Computed values

Ni₄PdPtFe₂ [Amm2], [001] axis strained uniaxially by -1% | EAM (force field) | strain energy Es 0.287 meV per atom | σ (uniaxial, tension positive) -0.758 GPa
wurtzite cadmium oxide, under biaxial strain of +1% in the (0001) plane | PBE0 | calculated direct band gap 1.804 eV; vs experiment: CdO (Fm-3m): smallest direct gap 2.29 eV (polycrystal, optical, degenerate n-type, annealed at 1000 C, Burstein-shifted, photocurrent spectroscopy)
GaLaLi₂ [Fm3̄m] | PBE | V/N 20.5 Å3/atom
ordered Ga₀.₅Al₀.₅N [Pmc2₁] | PBEsol | reciprocal of the direction-averaged inverse hole effective mass 0.601 mₑ
Al₃In₃N₅P [P3m1] | PET-OMat-S (machine-learned potential) | VRH shear modulus G 53.86 GPa | aggregate Young's modulus Y (VRH) 141.7 GPa | c11 188.2 GPa | c12 84.24 GPa | c13 93.15 GPa | c33 241.1 GPa
zincblende cadmium telluride | GW (G0W0@PBE) | calculated direct band gap 1.202 eV; vs experiment: band gap 1.5 eV (single crystal, 300 K, photoacoustic absorption edge)
ordered Ge₀.₆Si₀.₄ [R3m] | PET-OMat-S (machine-learned potential) | ΔHf 0.02 eV atom⁻¹
cobalt chloride, sheet, in-plane εxx = εyy = +3.6% | LDA | frequency of the lowest Γ-point optical mode (negative values denote imaginary frequencies) 150.3 cm⁻¹
LuGe₂ [Cmmm], under biaxial strain of +1% in the (100) plane | rev-vdW-DF2 | V/N 20.5 Å3/atom
SnAs₂Se₄, sheet | HSE06 (remark: doubtful: the step to a band edge, which was taken from another method's bands, may not hold here) | ionisation energy 5.06 eV
Sb2S3 [R-3m], -1% biaxial strain in the (0001) plane | mBJ | calculated energy gap 0.71 eV; vs experiment: unstrained Sb2S3 (orthorhombic, Pnma): band gap 1.7 eV (300 K)
ordered Hf₀.₅Ti₀.₅O₂ [R3̄m], at a pressure of 20 GPa | PBEsol | V/N 9.2 Å3/atom
ordered BaHfSe₁.₅Te₁.₅ [P6̄m2], at a pressure of 4 GPa | MS2 | density of states within about 0.2 eV of the Fermi energy 0.292 states/eV per atom
PdPtCoMn [Pmm2], [100] axis strained uniaxially by -1.5% | PBEsol | density of states within about 0.4 eV of the Fermi energy 1.030 states/eV per atom | largest local magnetic moment (spin contribution) 3.535 μB
titanium dioxide [P3₂21], under biaxial strain of -2.4% in the (112̄0) plane | PBEsol (remark: doubtful) | me* 1.38 mₑ; vs experiment: unstrained TiO2 (anatase, I41/amd): electron mass 1 m_e (smallest effective mass, slightly oxygen-deficient)
ordered Sc₀.₅Al₀.₅N [P4/mmm], under biaxial strain of +1.2% in the (100) plane | GW (G0W0@LDA) | calculated direct band gap 1.705 eV
InNiZr₂Li [Cmmm] | LDA | ΔHf -0.27 eV atom⁻¹
HfZr₆GeO₁₆ [C2] | PBE | V/N 11.4 Å3/atom
rocksalt hafnium nitride [Fm3̄m] | r2SCAN+SOC (remark: without LO-TO splitting) | highest-frequency Γ mode without LO–TO splitting 492 cm⁻¹
ordered ZnSe₀.₅Te₀.₅ [P3m1], [0001] axis strained uniaxially by -3.6% | PET-OMat-S+D3(BJ) (machine-learned potential) | strain energy Es 9.841 meV per atom | σ (uniaxial, tension positive) -3.373 GPa
ordered CdS₀.₂₅Se₀.₂₅Te₀.₅ [C2/m] | MACE-MPA-0 (machine-learned potential) | ΔHf -0.38 eV atom⁻¹
ordered Ta₀.₂₅Nb₀.₇₅O₂ [P2/m] | LDA | V/N 11.4 Å3/atom
ordered ZnS₀.₅Te₀.₅ [P4̄m2], under biaxial strain of -1.5% in the (110) plane | PBE0@PBE | calculated energy gap 2.46 eV; vs experiment: unstrained ZnS0.5Te0.5 (alloy): band gap 2.36 eV
ordered Hg₀.₅Zn₀.₅S₀.₇₅Se₀.₂₅ [P3m1] | PBEsol | c33 120.6 GPa | c44 18.73 GPa | Poisson's ratio (Voigt–Reuss–Hill average) 0.349 | isotropic aggregate VP 3.820 km/s | polycrystalline transverse sound velocity 1.839 km/s | elastic Debye temperature θD 216.2 K
cesium hexafluorosilicate [Fm3̄m], at a pressure of 10 GPa | PBEsol | calculated direct band gap 8.439 eV
ZnAg [R3̄m] | r2SCAN | density of states within about 0.2 eV of the Fermi energy 0.269 states/eV per atom | ⟨vF⟩ 12.56 10⁵ m/s | VRH shear modulus G 27.00 GPa | aggregate Young's modulus Y (VRH) 74.54 GPa | total energy with respect to the CsCl structure type 17.36 meV per atom | Poisson's ratio (Voigt–Reuss–Hill average) 0.380
HfNb7C2N6 [Pmm2] | PET-MAD-S 1.6 (machine-learned potential) | V/N 11.0 Å3/atom
GeSi₃C₃Sn [Pm], under biaxial strain of -0.8% in the (010) plane | LDA | calculated energy gap 0.00 eV
ordered AgCl₀.₆Br₀.₄ [Immm] | PET-OMat-S (machine-learned potential) | ΔHf -0.51 eV atom⁻¹
ThNi2 [Fd-3m] | r2SCAN | density of states within about 0.2 eV of the Fermi energy 1.012 states/eV per atom | VRH shear modulus G 44.01 GPa | aggregate Young's modulus Y (VRH) 119.5 GPa | c11 187.5 GPa | c12 115.9 GPa | c44 50.51 GPa
TaAg₂SbO₆ [R3̄], under +1.8% shear between [11̄00] and [0001] | PET-OMat-S (machine-learned potential) | strain energy Es 1.071 meV per atom | shear stress τ 1.301 GPa
ferroelectric lithium tantalate [R3c], [112̄0] axis strained uniaxially by +1.5% | PET-MAD-S 1.6+D3(BJ) (machine-learned potential) | frequency of the lowest Γ-point optical mode (negative values denote imaginary frequencies) 142.7 cm⁻¹